DFT (r2SCAN) gives Cs1 K1 O2 Tl2 (P-1, triclinic) a mean distance from Cs to its 3 nearest neighbours of 2.959 Å.
hybrid DFT (HSE06) gives zinc-blende HgTe(110) (slab thickness = 14.1 Å) a computed smallest direct gap of 0.769 eV. Experiment gives bulk HgTe (F-43m) a band gap of 0 eV (a semimetal, at an unstated temperature).
DFT (PBE) gives a neutral Li vacancy defect (Vac_Li) in Li1 Mn2 Se4 (I4₁/amd, tetragonal) (28-atom supercell) a net spin moment of the cell of 26.5 μB and a largest spin moment on one atom of 3.406 μB.
DFT (PBE) gives a neutral N vacancy defect (Vac_N) (next to 1 Al and 3 Ga) in Al1 Ga1 N1 P1 (P3m1, trigonal) (36-atom supercell) a mean outward shift of the defect site's first shell of neighbours of 0.056 Å and a largest shift of a host atom of 0.122 Å.
PET-OMat-S (machine-learned potential) gives Al1 Au1 Ga1 (F-43m, cubic) a shear modulus (Hill average) of 13.87 GPa, a Young's modulus (Hill average) of 39.44 GPa, an elastic constant C11 of 93.40 GPa, an elastic constant C12 of 79.26 GPa, an elastic constant C44 of 21.73 GPa and a Poisson's ratio (Hill average) of 0.422.
DFT (PBEsol) gives Hg4 S2 Se1 Te3 Zn2 (Pm, monoclinic) a formation energy of -0.25 eV/atom.
PBE+D3(BJ) gives a neutral S vacancy defect (Vac_S) (site 2 of 2) in Cl2 Nb1 S2 (C2/m, monoclinic) (30-atom supercell) a largest shift of a host atom of 0.865 Å.
DFT (PBEsol) gives In1 N3 Y2 (Pmmm, orthorhombic) a bulk modulus of 168 GPa.
DFT (PBE) predicts that a neutral As vacancy defect (Vac_As) in As2 Hf3 S3 (P-62m, hexagonal) (24-atom supercell) (remark: doubtful: the average over energy may be far from the value at the Fermi level itself, and can even change the other way) has a density of states within about 0.4 eV of the Fermi level of 0.229 states/eV per atom.
DFT (PBEsol) predicts that As1 Ga1 In1 N1(11-20) (P3m1, trigonal) (slab thickness = 7.2 Å) has a mean distance to the nearest neighbour of 2.145 Å, a distance between the film's outermost nuclei of 6.855 Å and a shortest distance between two atoms of 1.901 Å.
DFT (LDA) predicts that Hf1 Se6 Sn1 Zr1 (Cm, monoclinic) has a density of states within about 0.2 eV of the Fermi level of 0.137 states/eV per atom.
r²SCAN+rVV10 gives rhombohedral BiI3 (R-3) a computed band gap of 2.66 eV. In experiments on BiI3 (R-3), the optical gap is 2.06 eV (the lowest bright exciton, at 50 K, by optical reflectance, on a single crystal).